DFT results

We ran DFT (PBEsol) on MoB₂ [P6₃/mmc] (at 16 GPa) and found that its density of states within about 0.4 eV of the Fermi level is 0.267 states/eV per atom. We ran SCAN on Sn9Ge3O16 [C222] and found that its mean electron effective mass is 0.49 m_e. When Ti₂AgZn [P4/mmm] is calculated with vdW-DF, the net magnetic moment is 0.25 μB/atom. When ZnSe (F-43m) is measured, the highest zone-centre phonon is 205 cm⁻¹ (zinc blende, powder, 300 K, Raman scattering). We ran DFT (PBEsol) on ZnSe (remark: without LO-TO splitting) and found that its highest zone-center phonon frequency is 209 cm-1.